According to HSE06, KMo₂O₄ [P-1] has a calculated least direct gap of 0.84 eV, a density of 5.20 g/cm³ and an energy above competing phases of -11 meV/atom.

At the HSE06 level, SrNb2N4 [Pnma] shows a calculated least direct gap of 2.32 eV, a density of 6.20 g/cm³ and an energy above competing phases of 14 meV/atom.

At the HSE06 level, w-boron nitride [P6₃mc] shows a calculated least direct gap of 9.96 eV. As measured, BN (hexagonal (layered), P63/mmc) has a smallest direct gap of 6.42 eV (film, 300 K, photocurrent excitation spectroscopy).

At the HSE06 level, TlAlSe₂ [I4/mcm] shows a calculated least direct gap of 1.03 eV and a calculated band gap with spin-orbit coupling of 0.79 eV.